Simulation summary

Pb₅CdSe₃Te₃ [P3m1] was studied in DFT-LDA, where its mean atomic volume equals 29 A^3/atom.
Within PET-OMat-S+D3(BJ) (machine-learned potential), Sr₂NCl (strontium nitride chloride) [R-3m] is found to have a mean atomic volume of 23 A^3/atom. Experiment gives it a volume of 22.81 Å³/atom (diffraction).
Within Stillinger-Weber (force field), Zn2SeTe [P-4m2] is found to have a mean atomic volume of 26 A^3/atom.
Within r2SCAN meta-GGA, AgAuAl₂O₄ (silver gold aluminum oxide) [P-3m1] (2/2 SL) is found to have a mean atomic volume of 11 A^3/atom.
the Hf-Ti-In compound Hf₅TiIn₂ [C222] was studied in r2SCAN meta-GGA, where its mean atomic volume equals 21 A^3/atom.
BaSr₃Sn₄O₁₂ (barium strontium tin oxide) [P4/mmm] was studied in r2SCAN meta-GGA, where its mean atomic volume equals 14 A^3/atom.
Mg₂VN₃ (magnesium vanadium nitride) [C2/c] was studied in PET-MAD-S 1.6+D3(BJ) (machine-learned potential), where its mean atomic volume equals 11 A^3/atom.
Within MACE-MPA-0 (machine-learned potential), TaMo₂C (tantalum molybdenum carbide) [P6₃/mmc] is found to have a mean atomic volume of 14 A^3/atom.